When tetragonal Sr2NaLaIr [P4/mmm] is calculated with HSE06, the bulk modulus B0 is 30 GPa. When orthorhombic V3TiC4 [Cmmm] is calculated with rev-vdW-DF2, the average volume per atom is 9 Å³/atom. When hexagonal BaIrTe [P-6m2] is calculated with optB86b-vdW (remark: doubtful), the ⟨vF⟩ is 3.416 10⁵ m/s. When MgZnO2 [Pmn21] (+1.6% biaxial strain in the (001) plane) is calculated with MACE-MPA-0 (machine-learned potential), the average volume per atom is 13 Å³/atom. We ran SG4 on Y6Zn2AlIn3 [I4mm] and found that its DOS within ~0.4 eV of EF is 0.598 states/eV per atom and its mixing energy relative to Y3ZnAl2 and Y3ZnIn2 in the P4/mmm structure is 5.162 meV atom⁻¹. When cubic Ba2AlTaO6 [Fm-3m] (P = 5 GPa) is calculated with HSE06, the calculated lowest direct bandgap is 4.819 eV. We ran PET-MAD-S 1.6 (machine-learned potential) on TiIn3 [I4/mmm] and found that its lowest Γ-point phonon frequency excluding acoustic modes (imaginary reported as negative) is 86.39 cm^-1. When tetragonal Ti3WNi2 [P4/mmm] is calculated with PBEsol, the calculated bandgap is 0.0 eV. We ran HSE06 on L12 Pt3Sn [Pm-3m] (-2% biaxial strain in the (001) plane) and found that its calculated bandgap is 0.0 eV. When rhombohedral HgZn4S2Se3 [R3m] is calculated with HSE06, the formation energy is -0.8 eV atom⁻¹. We ran r²SCAN on AuCu2Sn [Amm2] and found that its average volume per atom is 16 Å³/atom. We ran r2SCAN+SOC on tetragonal YAu2Ge2 [I4/mmm] (P = 6 GPa) and found that its DOS within ~0.2 eV of EF is 0.227 states/eV per atom. When tetragonal MgGa2SiN4 [I-42m] ((001) biaxial strain, ε = -3%) is calculated with r²SCAN (remark: without LO-TO splitting), the ω_max(Γ) is 827 cm^-1. We ran HSE06 on orthorhombic ZnGa2GeN4 [Pmm2] and found that its calculated bandgap is 1.7 eV. In the lab, ZnGa2GeN4 (alloy, P63mc) shows a band gap of 3.02 eV. We ran r2SCAN+SOC on AgTlGeH6 [P312] and found that its formation energy is 0.4 eV atom⁻¹. When trigonal V2W [P-3m1] is calculated with PET-MAD-S 1.6 (machine-learned potential), the average volume per atom is 14 Å³/atom.